First-principles data

LDA predicts that W₂MoSi₃Ge₃ [C2] has a calculated band-gap energy of 0.00 eV.
PBE+D3(BJ) gives Ge on the In site (site 2 of 3) in ordered In₀.₇₅Ga₀.₂₅Se [P3m1] (8.33% Ge substitution) (remark: doubtful: the moment doesn't fit the electron count, so bands are partly filled on this k-mesh) a total magnetic moment per cell of 0.556 μB and a maximum spin magnetic moment on a single atom of 0.063 μB.
PBE predicts that As on the Se site in BiCuSeO [P4/nmm] (1-in-8 replacement) has a calculated electronic gap between occupied and empty levels of 0.000 eV.
PBEsol gives TaTiRu₂ [P4/mmm] a near-Fermi-level density of states (DOS, window half-width ≈ 0.2 eV) of 0.833 states/eV per atom and an average Fermi velocity of 2.957 10⁵ m/s.
PBE gives the (10-10) surface of RhCo [R-3m] (6.1 Å film) a near-Fermi-level density of states (DOS, window half-width ≈ 0.2 eV) of 1.525 states/eV per atom, a degree of spin polarisation around EF of -38.19 % and a maximum spin magnetic moment on a single atom of 2.069 μB.
PBEsol gives Mn on the Rh site in RhAl₃ [Pm3̄m] (1-in-8 replacement) a near-Fermi-level density of states (DOS, window half-width ≈ 0.4 eV) of 0.354 states/eV per atom, a degree of spin polarisation around EF of -13.81 %, a total magnetic moment per cell of 1.633 μB and a maximum spin magnetic moment on a single atom of 1.640 μB.
rSCAN gives the (110) facet of CsCl-type CsI [Pm3̄m] (16.5 Å thick film) an ionization energy of 5.23 eV. In experiments on CsI (Pm-3m), the ionisation energy is 6.4 eV (photoemission threshold).
PBE gives In₃Ga₄As₇ [Cm] a cell parameter a of 7.279 Å, a lattice constant b of 4.203 Å and a lattice parameter c of 24.18 Å.
PBE+D3(BJ) predicts that NbWS₄ [Pm] has a cell parameter a of 6.198 Å, a lattice constant b of 3.227 Å, a lattice parameter c of 11.06 Å, a volumetric mass density of 6.290 g/cm^3, a mean nearest-neighbour (NN) spacing of 2.424 Å and a conventional unit cell angle β of 104.7 deg.
PBE+D3(BJ) gives the (010) facet of Ag₂Cu₃Al₅ [C2/m] (8.3 Å thick film) a work function φ of 4.67 eV.
HSE06 gives TiVO₄ [Cmmm] a maximum spin magnetic moment on a single atom of 0.770 μB.
WC gives N on the O site in Bi₂O₂S [I4/mmm] (1-in-10 replacement) a maximum spin magnetic moment on a single atom of 0.212 μB.
PBE gives Li substituting for Zn in Ag2Zn [I4/mmm] (1 in 9) a ΔE_sub of -0.53 eV.
r²SCAN+rVV10 gives the (100) facet of RhCuF₈ [Imm2] (9.3 Å thick film) a work function φ of 8.92 eV.
PBE gives HfZrGeTiO₈ [P2] an E_f of -2.87 eV atom⁻¹.
HSE06 gives Ga substituting for Si (site 2 of 3) in PbSiC2 [P3m1] (1 in 9) (remark: doubtful) a total magnetic moment per cell of 0.000 μB and a maximum spin magnetic moment on a single atom of 0.063 μB.
MACE-MPA-0 (machine-learned potential) predicts that Ca₂CuO₃ [Immm] has an atomic volume of 12.9 Å3/atom. In the lab, it shows a volume of 12.56 Å³/atom (diffraction).
LDA predicts that the (001) facet of Ni₃Sn₄ [C2/m] (5.0 Å thick film) has a γ_surf of 1.09 J/m².
TPSS gives a neutral Al-on-As antisite (site 6 of 7) in ordered AlAs₀.₈₇₅Sb₀.₁₂₅ [Pm] (32-atom cell, μi = μi(pure element)) (remark: doubtful: it includes the strain energy of another functional's geometry) an energy of formation of 3.83 eV.
PBE gives the (100) facet of h-TiAl₂ (11.8 Å thick film) a γ_surf of 1.74 J/m².
revPBE+D3(BJ) predicts that the (11-20) surface of In2GaAl2P5 [R3m] (8.0 Å film) has a CBM depth below vacuum of 4.06 eV.
SevenNet-0 (machine-learned potential) predicts that the (110) facet of ScGaAl₂P₄ [P4/mmm] (7.7 Å thick film) has a γ_surf of 0.51 J/m².
PET-OMat-S (machine-learned potential) predicts that a free-standing 2D crystal of Nb₃SnSe₅S₃ has an E_f of -0.68 eV atom⁻¹.
r2SCAN gives Cd₂Sn₂As₃P [C2] an alloy formation enthalpy from the I4̄2d parent compounds CdSnP₂ and CdSnAs₂ of 2.150 meV per atom.
LDA gives Co₂NiSi₆ [P3̄m1] a near-Fermi-level density of states (DOS, window half-width ≈ 0.4 eV) of 0.227 states/eV per atom.
PBE predicts that Hf₂TiMoSi₈ [P2] has an average distance d_avg from Hf to the 10 nearest atoms of 2.767 Å.
PBE predicts that a (0001) thin film of MgAl₂ (approximately 7 Å thick, {111} in cubic notation, with cadmium replacing the outermost aluminum) (remark: doubtful) has a near-Fermi-level density of states (DOS, window half-width ≈ 0.2 eV) of 0.331 states/eV per atom.
PET-OMat-S (machine-learned potential) gives Cs on the K site in KNaTiF₆ [F4̄3m] (1-in-4 replacement) a ΔE_sub of 0.10 eV.
PET-MAD-S 1.6 (machine-learned potential) gives the (100) facet of alpha-KHF₂ [I4/mcm] (8.4 Å thick film) a γ_surf of 0.30 J/m².
PBE predicts that a (001) film of SiO2 (about 9 Å thick, with Se for the outermost O) has a mean nearest-neighbour (NN) spacing of 1.697 Å, a vertical height h between the lowest and highest atoms of 9.935 Å and a distance from a substituent to the closest unsubstituted atom of the slab of 2.085 Å.
PBE gives TiNiSi [F-43m] (remark: without LO-TO splitting) a highest-frequency Γ mode without LO–TO splitting of 329 cm⁻¹.
BLYP+D3(BJ) gives ordered ZnSe₀.₈Te₀.₂ [I4̄m2] an E_f of -0.56 eV atom⁻¹.